compound; symmetry; case; theory; remark; result; experiment
CrFeIr2; Pmm2; 1 + 1 superlattice; SevenNet-0 (machine-learned potential); -; formation energy -0.2 eV/atom; -
Y4Zn2MgAl; P4/mmm; 1 + 1 superlattice; DFT-PBEsol; -; volume 23 Å³/atom; -
ZrSnS2TeSe; No. 7; superlattice with 2/2 periodicity; SevenNet-l3i5 (machine-learned potential); -; formation energy -0.8 eV/atom; -
InGaAl2Sb4; No. 16; -; PET-OMAD-S (machine-learned potential); -; volume 24 Å³/atom; -
Y6HfTiO2; No. 123; superlattice with 1/1 periodicity; DFT (LDA); doubtful: it includes the strain energy of another functional's geometry; formation energy -1.2 eV/atom; -
VWO4; No. 11; superlattice with 4/4 periodicity; DFT-r2SCAN; -; volume 11 Å³/atom; -
K6OS2; No. 164; -; DFT-r2SCAN; -; "density 2.182 g/cm³; mean distance to the nearest neighbour 2.710 Å; lattice constant a 7.247 Å; lattice constant c 5.266 Å; mean distance from S to its 12 nearest neighbours 3.450 Å"; -
Mg4ZnSiAl4; No. 51; superlattice with 2/2 periodicity; DFT (LDA); doubtful: it includes the strain energy of another functional's geometry; formation energy 0.1 eV/atom; -
WMnO4; No. 63; -; DFT-PBEsol; not the ground state; formation energy -1.9 eV/atom; WMnO4 (monoclinic, P2/c): formation enthalpy -1305 kJ/mol (298 K)
2H-AgGaO2; P63/mmc; -; OFR2; -; volume 12 Å³/atom; AgGaO2 (Pna21): volume 13.59 Å³/atom (293 K, diffraction)
Mg4Ru2CuAg; No. 123; superlattice with 2/2 periodicity; DFT-PBEsol; -; formation energy 0.0 eV/atom; -
Sn3Pb3SeSTe4; No. 6; superlattice with 1/1 periodicity; DFT-r2SCAN; -; formation energy -0.4 eV/atom; -
YHf2N3; No. 164; -; revTPSS; -; density of states within about 0.4 eV of the Fermi level 0.250 states/eV per atom; -
Ag2SiSSe2; No. 36; -; DFT (LDA); -; volume 22 Å³/atom; -
MnNiN; No. 18; superlattice with 2/2 periodicity; DFT-PBEsol; -; volume 9 Å³/atom; -
Zr2Cu2SiGeP2; P-4m2; 1 + 1 superlattice; PET-OMAD-S (machine-learned potential); -; elastic Debye temperature 479.8 K; -